C4H6Cl2CuN2O2 (Pc): theory against experiment

Volume
- calculated, r²SCAN+rVV10: 10.55 Å³/atom
- measured: 10.95 Å³/atom (100 K, diffraction)